Simulation summary

* trigonal Mg1 S4 Se2 Zn5 (space group P3m1), external pressure of 4 GPa: evGW0@PBEsol calculated band gap 3.13 eV
* tetragonal ZrGaMg2 intermetallic (space group I4/mmm): vdW-DF2 calculated band gap 0.00 eV
* monoclinic iridium indium sulfide (IrInS4) (space group P2/m), lattice parameters set to IrAuS4 values: HSE06 hybrid DFT calculated band gap 1.01 eV
* trigonal strontium ruthenium iron oxide (SrRuFeO6) (space group P312): PBEsol+DMFT calculated band gap 0.66 eV
* V2MoO8 (space group Cmm2), -1.5% uniaxial strain along [100]: evGW0@PBEsol calculated band gap 2.54 eV
* triclinic C13H16Ru (space group P-1), external pressure of 4 GPa: rev-vdW-DF2 calculated band gap 3.09 eV
* SiSn (space group P3m1), -2.25% biaxial strain in the (0001) plane, other dimensions held: HSE06 hybrid DFT calculated band gap 0.98 eV
* monoclinic C18H8N4O2 (space group C2/m), uniaxially strained by +1% along [100]: DD-PBE0 calculated band gap 3.73 eV
* orthorhombic bismuth niobate (BiNbO4) (space group Cmc21), uniaxial [010] strain of +2%, laterally clamped: DFT (PBEsol) calculated band gap 2.27 eV; vs expt.: unstrained BiNbO4 (Pnna): band gap 3.08 eV (powder, diffuse reflectance)
* trigonal barium strontium niobium oxide (Ba3SrNb2O9) (space group P-3m1), uniaxially strained by +1.2% along [11-20]: MS-PBEl calculated band gap 3.25 eV
* rhombohedral I1 P1 Sr1 Zr1 (space group R3m): HSE06 hybrid DFT calculated band gap 0.00 eV
* monoclinic As1 La3 O1 S2 (space group C2/m): DFT (PBEsol) calculated band gap 0.24 eV
* S4 Se1 Te1 Zr3, atomically thin sheet: HSE06@PBE calculated band gap 1.63 eV
* tetragonal Hf3 O8 Si1 (space group I-42m): DD-RSH-CAM calculated band gap 7.70 eV
* orthorhombic S2 Sc3 Si1 (space group Immm), (001) biaxial strain, ε_∥ = +1%, ε_⊥ = 0: HSE06 hybrid DFT calculated band gap 0.00 eV
* orthorhombic barium zinc oxide (Ba2ZnO3) (space group Immm), uniaxially strained by +2% along [100]: r2SCAN meta-GGA calculated band gap 1.17 eV